How well do first-principles methods describe Y2ReB6 (Pbam)?

Volume. Experiment gives 10.81 Å³/atom (diffraction). Calculations give 10.84 Å³/atom with r²SCAN.